DFT results

Ti3Mo2 (space group I4/mmm) by DFT-r2SCAN -> net spin moment 0.12 Bohr magnetons per atom
LaNi4Ge2 (space group R-3m) by DFT-r2SCAN -> Drude plasma frequency 4.19 eV, r.m.s. Fermi speed 3.68 ×10⁵ m/s, electrical resistivity times electron MFP 11.3 ×10⁻¹⁶ Ω m², lowest plasma frequency ωp 2.85 eV, max. plasma freq. 4.72 eV, figure of merit ρλ along the optimal transport axis 9.30 ×10⁻¹⁶ Ω m²
MgSnSe2 (space group R-3m) by DFT-r2SCAN -> per-atom electron population of the occupied Sn(5s) states 1.9, mean energy of the filled tin 5s states measured from the valence band edge -6.44 eV, per-atom electron population of the occupied Sn(5p) states 1.6, per-atom electron population of the occupied Se(4p) states 5.0, mean energy of the filled selenium 4p states measured from the valence band edge -3.65 eV
Ca3Mg7Au4 (space group C2/m) by DFT-r2SCAN -> L* 90, CIE a* -1, color parameter b* 4, CIELAB chroma 5
K2NaUSe4 (space group P2/m) by r2SCAN+rVV10 -> volume 29.0 Å³/atom
hexagonal GeSb2Te4 by r2SCAN+rVV10 -> bulk modulus divided by modulus of rigidity 1.38, compressional wave velocity 3.22 km/s, shear wave velocity 1.96 km/s, Debye sound velocity vD 2.16 km/s, characteristic Debye temperature Θ 205 K, minimum lattice contribution to the thermal conductivity 0.40 W/m-K [experiment: Debye temperature = 164 K (trigonal layered septuple-layer structure with Ge/Sb site disorder, single crystal, calorimetric, low-temperature heat capacity fit)]
Ca7SiN6 (space group Pbcn) by DFT-r2SCAN -> conduction-band effective mass 0.48 m_0
Ti3Nb3Bi2 (space group R32) by DFT-r2SCAN -> shear modulus 35.7 GPa, Young's modulus of elasticity 98.5 GPa, Poisson coefficient 0.38, ρ 9.24 g cm⁻³, bulk modulus of elasticity 136 GPa, elastic anisotropy (universal index) 1.3
LaYFe2Si4 (space group Pm) by DFT-r2SCAN -> slope of ln(magnetic moment) vs. ln(volume) 4.07, bulk modulus of elasticity 96.2 GPa
K4MgBr6 (space group R-3c) by r2SCAN+rVV10 -> electron DOS effective mass 0.36 m_0, effective density of states in the conduction band at 300 K 5.4e+18 cm⁻³, energy of the next conduction band above the lowest one 1.39 eV, effective mass (holes) 9.9 m_0, hole DOS mass mdh 17 m_0, effective density of states in the valence band at 300 K 1.7e+21 cm⁻³
CdScPuO6 (space group P-31c) by r2SCAN+U -> formation energy from the elements -2.48 eV/atom
Ta2CoIr5 (space group Amm2) by DFT-r2SCAN -> volume 14.5 Å³/atom
RbCuAuCl6 (space group P1) by r2SCAN+U+rVV10 -> E_VBM − E_VBM(opposite spin) 0.11 eV, opposite-spin CBM relative to the overall CBM 0.31 eV
TiNb2Ge2 (space group P4/mbm) by DFT-r2SCAN -> volume-normalised absorption cross-section of a small spherical particle in water over 400–700 nm 13 μm²/μm³, volume-normalised absorption cross-section of a small spherical particle in water over 700–1350 nm 4.4 μm²/μm³
CaAu2Ga2 (space group I4/mmm) by DFT-r2SCAN -> volume 20.4 Å³/atom
Cr4WF12 (space group I4/mmm) by r2SCAN+U -> unsigned on-site spin magnetic moment (Cr, w/ SOC) 3.09 Bohr magnetons, unsigned on-site spin magnetic moment (W, w/ SOC) 1.12 Bohr magnetons, net spin magnetic moment including spin–orbit interaction 17.97 μB per formula unit
La2Ir2Si (space group C2/c) by DFT-r2SCAN -> per-atom electron population of the occupied La(5d) states 2.2, band center ε_5d − EF of occupied La states -2.76 eV, per-atom electron population of the occupied La(4f) states 0.2, band center ε_4f − EF of occupied La states -2.16 eV, per-atom electron population of the occupied Ir(5d) states 8.0, band center ε_5d − EF of occupied Ir states -2.88 eV
Y7Sn3C2 (space group I4/mmm) by DFT-r2SCAN -> bare conduction-electron plasma energy Ep 1.77 eV, minimum Drude plasma frequency over polarization directions 1.47 eV, position of the lowest plasmon resonance 13.99 eV, solar absorptivity of the opaque material 56 %, visible light transmittance of a 10 nm film 30 %, spectral width of the indefinite-permittivity range 0.00 eV
C8H20F6N4O6PRh2 (space group P-1) by r2SCAN+rVV10 -> local magnetic moment on Rh 0.28 Bohr magnetons
K2NaRuF6 (space group P21/c) by r2SCAN shifted to the HSE06 gap -> refractive index at 589 nm nearly normal to the ab plane 1.50, principal refractive index at 589 nm (21° from b) 1.51, index of refraction at 589 nm along a principal axis tilted 22° from a 1.51
Fr3YF7 (space group Cm) by DFT-r2SCAN -> electron effective mass at 14° from the a axis 4.0 m_0, effective mass of electrons along the crystallographic b axis 5.0 m_0, electron effective mass along a direction 14° from the reciprocal axis c* 12 m_0
SrPt2Zn2 (space group I4/mmm) by DFT-r2SCAN -> volume 19.4 Å³/atom
SrCdBiH (space group P4/nmm) by r2SCAN shifted to the HSE06 gap+SOC -> RI (long-wavelength limit) 3.59, ion-clamped dielectric constant 12.9, n at 589 nm 4.18, optical anisotropy Δn in the long-wavelength limit 0.039, optical anisotropy Δn (589 nm) 0.148, direct-transition absorption onset at α = 1 × 10⁴ cm⁻¹ 0.94 eV
Cu4W3MoO16 (space group P1) by DFT-HSE06 -> theoretical band gap 3.40 eV
La2RuSi (space group R3m) by r2SCAN+rVV10 -> net spin moment 0.05 Bohr magnetons per atom
LiGaCl4 (space group I-4) by r2SCAN+rVV10 shifted to the HSE06 gap -> RI (long-wavelength limit) 1.67, ion-clamped dielectric constant 2.80, n at 589 nm 1.69, optical anisotropy Δn in the long-wavelength limit 0.002, optical anisotropy Δn (589 nm) 0.002, Abbe number (νd) 45
C12H8Ag2N4 (space group C2/c) by r2SCAN+rVV10 -> elastic stiffness constant C44 4.2 GPa, elastic stiffness constant C55 18.2 GPa, elastic stiffness constant C66 29.8 GPa, elastic stiffness constant C15 -21.1 GPa, elastic stiffness constant C25 -15.1 GPa, elastic stiffness constant C35 -13.0 GPa
Sm2DyErN4 (space group P2/m) by r2SCAN shifted to the HSE06 gap -> index of refraction at 589 nm for light polarized perpendicular to the ab-plane 2.81, refractive index nb at 589 nm 2.82, n (E ∥ a, λ = 589 nm) 2.83
Cs2Li2GeS4 (space group P-1) by r2SCAN+rVV10 -> m*h,a 1.1 m_0, hole effective mass along a direction 10° from [01−1] 14 m_0
K3TbCl6 (space group P21/c) by r2SCAN+rVV10 -> volume 30.1 Å³/atom
Pu3F8 (space group Pm-3m) by r2SCAN+U -> reflectance at 450 nm 8 %, reflectance at 550 nm 6 %, reflectance at 633 nm 6 %, reflectance at 650 nm 6 %
C14H10BrMnN2O3S (space group P-1) by r2SCAN+rVV10 -> conduction-band effective mass 5.10 m_0